Calculated properties

InB₂N₃ (Fmm2, #42), on the lattice of GaB2N3 / r2SCAN+rVV10 / conduction-band effective mass: 0.40 m0
InGaAl2N4 (Pm) / PBE / cell volume per atom: 12.2 Å³ per atom
GaN (P63/mmc) / rev-vdW-DF2 / cell volume per atom: 15.8 Å³ per atom; vs observed: GaN (P63mc): volume 11.52 Å³/atom (diffraction)
Mn₂SiWO₇ (Cm, #8) / PET-OMat-S (machine-learned potential) (remark: without LO-TO splitting) / highest-frequency Γ mode without LO–TO splitting: 975 cm^-1
TaNb₂C₃ (Immm, #71), on the lattice of TaNb2N3 / optB88-vdW / density of states N(E) averaged over approximately EF ± 0.2 eV: 0.321 states/eV per atom
Sr₂CoAg (P4/mmm, #123) / PET-OMat-S (machine-learned potential) / cell volume per atom: 27.3 Å³ per atom
CoNi₃Si₈ (Pm3̄m, #221) / PBEsol / cell length a: 5.367 Å / ρ: 4.937 g/cm³ / mean nearest-neighbor separation: 2.313 Å
TiFeTe₄ (P2/m, #10) / rVV10 / density of states N(E) averaged over approximately EF ± 0.4 eV: 0.783 states/eV per atom / largest atomic spin magnetic moment: 1.646 μ_B
SnHfSiO6 (P2), +2% biaxial strain in the (001) plane, other dimensions held / HSE06@PBE / calculated band-gap energy: 4.91 eV
ordered Ga₀.₈Al₀.₂P (Imm2, #44) / HSE06@PBE / calculated band-gap energy: 2.30 eV
Na6Cl5Br (Cmmm), -0.5% biaxial strain in the (010) plane / SevenNet-l3i5 (machine-learned potential) / cell volume per atom: 23.6 Å³ per atom
ilmenite-type LiNbO3 (R-3) / PET-OMAD-S (machine-learned potential) / cell volume per atom: 11.0 Å³ per atom; vs observed: volume 11.26 Å³/atom (diffraction)
ilmenite-type ZnSnO3 (R-3), +3% biaxial strain in the (0001) plane / PBEsol / directional harmonic mean hole mass ⟨1/mh*⟩⁻¹: 2.675 m0 / strain energy per atom: 21.10 meV atom⁻¹ / average in-plane stress (σxx + σyy)/2 (tensile > 0): 9.780 GPa
Ti (Im-3m) / PBEsol / density of states N(E) averaged over approximately EF ± 0.2 eV: 2.144 states/eV per atom / average electron speed at the Fermi level: 3.124 10⁵ m/s / total energy with respect to the face-centered cubic phase: 47.75 meV atom⁻¹
B2 AlPt / PBE (remark: without LO-TO splitting) / highest-frequency Γ mode without LO–TO splitting: 211 cm^-1
GeSi₂O₆ (C2, #5), +3% shear strain between [100] and [010] / rigid-ion Morse (force field) / strain energy per atom: 1.367 meV atom⁻¹ / shear stress σs: 1.062 GPa
Cu3NbSe2S2 (Cmm2), -1% biaxial strain in the (001) plane / r2SCAN / cell length a: 7.685 Å / cell length b: 7.929 Å / cell parameter along the c axis: 5.589 Å / ρ: 4.930 g/cm³ / mean nearest-neighbor separation: 2.349 Å / shortest Se nearest-neighbour distance: 2.439 Å
Mn2Al2PbSi (P4mm), spins alternating (110) planes / LDA / ρ: 7.160 g/cm³ / mean nearest-neighbor separation: 2.473 Å
MgZn4Se5 (R3m) / PBE / cell volume per atom: 24.8 Å³ per atom
La₂Fe₃AuSi₄ (P4̄m2, #115) / LDA (remark: not the ground state; doubtful) / magnetization M: 0.11 μB per atom
PbZnSeTe (R3m, #160) / PET-MAD-S 1.6 (machine-learned potential) / formation energy from the elements: -0.46 eV/atom
ordered Hg₀.₅Cd₀.₅S (P3m1, #156) / PET-OMat-S (machine-learned potential) / formation energy from the elements: -0.38 eV/atom
Sn₂Ge₂Se₅S₃, nanosheet, -2.4% biaxial strain in its plane / PBE (remark: doubtful: the gap is so narrow that the bands may be inverted) / conduction-band effective mass: 0.38 m0
SrCaRu₂O₆ (I4̄2m, #121), -1.5% uniaxial strain along [110] / PBEsol / cell length a: 5.385 Å / cell parameter along the c axis: 7.906 Å / ρ: 6.169 g/cm³ / mean nearest-neighbor separation: 2.058 Å / shortest O nearest-neighbour distance: 1.950 Å / distance from oxygen to the furthest atom in its first coordination sphere: 1.977 Å
Ge2SSe (Pmn21) / HSE06 / calculated smallest valence-to-conduction band gap at the same k-point: 1.704 eV; vs observed: Ge2SSe (alloy, Pnma): smallest direct gap 1.38 eV (polarised absorption and photoreflectance)
Ni₄Hg₃Sn₃ (P2/m, #10) / LDA / lowest zone-centre optic mode frequency (negative when imaginary): 50.81 cm^-1
PBr₃ (phosphorus tribromide) (P6₃, #173), +1% biaxial strain in the (0001) plane, other dimensions held / r2SCAN+D3(BJ) / calculated band-gap energy: 3.40 eV
Sb₂Te₃ (antimony telluride), nanosheet / HSE06@PBE (remark: doubtful: the step to a band edge, which was taken from another method's bands, may not hold here) / E_vac − E_VBM: 4.97 eV
Li₈WO₆ (R3̄, #148), +3% biaxial strain in the (0001) plane, other dimensions held / PBEsol / calculated band-gap energy: 0.00 eV
ordered AlSe₀.₇₅S₀.₂₅ (P3m1, #156), on the lattice of Ga4Se3S / mBJ / conduction-band effective mass: 0.63 m0
cubic lead hafnate (Pm3̄m, #221), started as Pmmm / r2SCAN / formation energy from the elements: -2.72 eV/atom
Pd₃Ni₅Ge₂Si₂ (P3m1, #156) / PBEsol / ρ: 9.057 g/cm³ / mean nearest-neighbor separation: 2.392 Å / cell length a: 3.976 Å / cell parameter along the c axis: 10.90 Å / mean radius of the first coordination shell around the palladium site: 2.653 Å